| Formula | Symmetry | System | observed | Method | Result |
|---|---|---|---|---|---|
| triclinic ZnTiSb2O6 | P-1, No. 2 | - | - | r2SCAN+rVV10 | calculated band gap 2.5 eV |
| monoclinic VCr2CoAs3 | C2/m, No. 12 | - | - | r2SCAN+rVV10 | volume 15 Å³ per atom |
| triclinic sodium orthotitanate | P-1, No. 2 | - | - | r2SCANh | magnetic moment 0.0 μB per atom |
| tetragonal TiFe4Si3 | P4/mmm, No. 123 | - | - | DFT (r2SCAN) | volume 11 Å³ per atom |
| LuOF | P21/c | - | - | DD-r2SCANH with spin-orbit coupling | excess of the least direct gap over the band gap by DD-r2SCANH 0.09 eV |
| orthorhombic Mn2B | Fddd | - | - | DFT (r2SCAN) | shear modulus 181 GPa; Young's modulus 427 GPa |
| Pt2SnVSe6 | Pnnm | - | - | r2SCAN+rVV10 | calculated band gap 0.0 eV |
| B5AsN4 | P1 | - | - | r2SCAN+rVV10 | density 3.10 g/cm³; energy above competing phases 253 meV/atom; cohesive energy 6.27 eV/atom |
| tetragonal LuGa3O6 | I41/acd, No. 142 | - | - | DFT (r2SCAN) | volume 11 Å³ per atom |
| rhombohedral MgIn2Sn2Sb2 | R-3m, No. 166 | (10-14) surface | - | DFT (r2SCAN) | work function 4.6 eV |
| tetragonal MnFe4N5 | I-4, No. 82 | - | - | DFT (PBEsol) | calculated band gap 0.0 eV |
| MnScTiO5 | P21 | - | - | r2SCAN+U | calculated least direct gap 2.34 eV |
| orthorhombic GdSc3O6 | Ibca, No. 73 | - | - | DFT (r2SCAN) | calculated least direct gap 4.17 eV |
| alpha-ferric orthophosphate | P3121, No. 152 | - | formation enthalpy = -1267 kJ/mol (α, 298 K) | hybrid DFT (HSE06) | formation energy -2.1 eV per atom |
| monoclinic Ti2SeS2 | C2/m, No. 12 | - | - | HSE06+D3 | density 4.65 g/cm³ |
| Al6Ge | Cmcm | - | - | DFT (r2SCAN) | volume 17 Å³ per atom |
| VS | P63/mmc | - | volume = 14.21 Å³/atom (diffraction) | DFT (r2SCAN) | volume 16 Å³ per atom |
| Cr3GeC | Cmcm | - | - | DFT (PBEsol) | magnetic moment 0.0 μB per atom |
| tetragonal MgIn2SnP4 | I-42m, No. 121 | - | - | hybrid DFT (HSE06) | calculated band gap 1.8 eV |
| ZnB4Sb3 | P-1 | - | - | r2SCAN+rVV10 | volume 18 Å³ per atom |
| cubic Pb3YBiSe3 | Pm-3m, No. 221 | (3 1 0) surface | - | r2SCAN+rVV10 | surface energy 0.3 J/m² |
| monoclinic AgNi3Fe2O4(BO3)2 | P21/c, No. 14 | - | - | r2SCAN+U | largest atomic moment 3.94 μB; magnetisation 0.46 T; lead of parallel spins over the best other order -22 meV per magnetic atom |
| tetragonal CaZn3S4 | I-42m, No. 121 | - | - | DFT (r2SCAN) | volume 22 Å³ per atom |
| hexagonal Cm | P63/mmc, No. 194 | - | - | DFT (r2SCAN) | bulk modulus 35 GPa |
| In2Ge2Te5 | P1 | - | - | r2SCAN+rVV10 | density 5.85 g/cm³; energy above competing phases 36 meV/atom; cohesive energy 3.12 eV/atom; states at Fermi level 0.07 per eV per atom |
| monoclinic Y8MnFe4Sc2GaO24 | Cc, No. 9 | - | - | DFT (r2SCAN) | formation energy -3.1 eV per atom |
| hexagonal Zr2N2Te | P63/mmc, No. 194 | - | - | r2SCAN+rVV10 | bulk modulus 145 GPa |
| monoclinic Ag2Ta2Se5 | P21/m, No. 11 | - | - | r2SCAN+rVV10 | density 8.33 g/cm³; energy above competing phases 76 meV/atom; cohesive energy 4.65 eV/atom; states at Fermi level 0.23 per eV per atom |
| orthorhombic SrTcO3 | Pnma, No. 62 | (0 0 1) surface | - | DFT (r2SCAN) | surface energy 1.6 J/m² |
| hexagonal W2Re10C7 | P-6m2, No. 187 | - | - | DFT (r2SCAN) | formation energy -0.1 eV per atom |
| triclinic Mn(O2)(SO4)·7H2O | P-1, No. 2 | - | - | r2SCAN+U+rVV10 | bulk modulus 28 GPa |
| MgMnTa2Se6 | P1 | - | - | r2SCAN+rVV10 | volume 23 Å³ per atom |